Computed values

OFR2 predicts that Fe2As (P4/nmm) has a volume per atom of 13.1 Å3/atom. In the lab, it shows a volume of 13.10 Å³/atom (diffraction).